ZrSn2S5Se in P3m1, (0001) in-plane biaxial strain of -1.6% by sX-LDA -> volume 22.3 Å³ per atom
In3Ga2P4Sb in R3m by PBEsol -> lowest optical phonon at the zone centre (negative if imaginary) 26.83 cm⁻¹
VGe in P213, using the RuGe cell parameters by optB88-vdW -> density of states within about 0.2 eV of the Fermi level 0.615 states/eV per atom
MgCuAl in Imma by r²SCAN -> volume 15.6 Å³ per atom
CaInVF6 in P312, -0.75% uniaxial strain along [0001] by WC -> largest spin moment on one atom 1.808 μB
Cd3ZnS3Te in P3m1, +1.5% biaxial strain in the (0001) plane by PBEsol -> lowest optical phonon at the zone centre (negative if imaginary) 24.34 cm⁻¹
Sn3Se4TeS in Cm by r2SCAN+rVV10 (remark: doubtful) -> hole mass (harmonic mean over directions) 0.554 m_e
In2Ga3BSb6 in Pmm2 by PBEsol -> density of states within about 0.4 eV of the Fermi level 0.101 states/eV per atom, shear modulus (Hill average) 26.31 GPa, Young's modulus (Hill average) 67.72 GPa, Poisson's ratio (Hill average) 0.287, Vickers hardness (empirical estimate) 3.973 GPa, longitudinal speed of sound in a polycrystal 3.915 km/s
strontium nitride fluoride in R-3m by mBJ -> computed band gap 3.32 eV
RbLuS2 in P63/mmc, on the lattice of RbScS2 by PET-OMat-S (machine-learned potential) (remark: without LO-TO splitting) -> top optical phonon 309 cm⁻¹
Mg2ScAl in P4/mmm by HSE06 (remark: without LO-TO splitting) -> top optical phonon 290 cm⁻¹
OsGaCl6 in R-3m by HSE12 (remark: not the ground state) -> net moment 0.00 μB per atom
RuAgBi2O6 in R3 by HSEsol -> net moment 0.30 μB per atom
alpha-quartz silicon dioxide in P3221, (0001) in-plane biaxial strain of -1% by r²SCAN -> lowest optical phonon at the zone centre (negative if imaginary) 134.3 cm⁻¹, mean lattice thermal conductivity at 300 K 8.110 W/(m K), lattice thermal conductivity across the c axis at 300 K 6.087 W/(m K), lattice thermal conductivity along the c axis at 300 K 12.16 W/(m K), mean lattice thermal conductivity at 300 K with a single isotope of each element 8.130 W/(m K) [experiment: unstrained SiO2 (quartz, P3121): thermal conductivity = 7.7 W/(m K), thermal conductivity = 7.25 W/(m K) (in the basal plane, 273 K), thermal conductivity = 12.6 W/(m K) (single crystal, along c, 298 K)]
silver(I) telluride in P212121 by r²SCAN -> volume 23.3 Å³ per atom [experiment: Ag2Te (P21/c): volume = 22.56 Å³/atom (297 K, diffraction)]
Sc2ZrGa in P4/mmm by PBEsol -> lowest optical phonon at the zone centre (negative if imaginary) 126.1 cm⁻¹, resistivity from phonons at 300 K (in the basal plane) 38.04 μΩ cm, resistivity from phonons at 300 K (along c) 73.15 μΩ cm, electron-phonon coupling constant λ 0.550, electrons' mean free path at 300 K 2.879 nm
InGa4P5 in I-4m2 by evGW@r2SCAN -> computed smallest direct gap 2.340 eV
nickel monosilicide in P4/nmm, using the PdSi cell parameters by r²SCAN -> lowest optical phonon at the zone centre (negative if imaginary) 111.2 cm⁻¹
Al4NPAs2 in P-4m2 by r²SCAN -> computed band gap 1.12 eV
Ti4CrC4 in I4/m by HSE06 (remark: without LO-TO splitting) -> top optical phonon 730 cm⁻¹
double perovskite NaLa2TaO6 by rev-vdW-DF2 -> volume 13.9 Å³ per atom
chalcopyrite zinc tin antimonide, (110) in-plane biaxial strain of -0.75% by PBEsol -> energy relative to the unstrained cell 0.968 meV/atom, mean in-plane stress, positive in tension -0.696 GPa
Na3LiZr2Se6 in C2/m by LDA (remark: doubtful: it includes the strain energy of another functional's geometry) -> energy of mixing from Na2ZrSe3 and Li2ZrSe3 in the C2/m structure 8.926 meV/atom
Nb2Si in I4/mcm, on the lattice of Mo2Si by LDA -> density of states within about 0.2 eV of the Fermi level 0.694 states/eV per atom
InSbSe3 in Cmc21 by r2SCAN+D3(BJ)-ATM -> energy of formation -0.47 eV per atom
Mn3Pt in Pm-3m by optB86b-vdW -> net moment 0.42 μB per atom
La2RuPd in P4/mmm by HSE06 (remark: doubtful: it includes the strain energy of another functional's geometry) -> energy of formation -0.58 eV per atom
MoW in Amm2 by HSE06 -> computed band gap 0.00 eV
Ce2Co2Si5Ge in Amm2 by PBEsol -> computed band gap 0.00 eV
In3Al2P2Sb3 in R3m by HSE06 -> volume 28.8 Å³ per atom
Ca2TaO4 in I4/mmm, at 2 GPa by PBEsol -> lowest optical phonon at the zone centre (negative if imaginary) -50.28 cm⁻¹
FeCu2Al4 in I4/mmm by PET-OMat-S (machine-learned potential) -> volume 14.1 Å³ per atom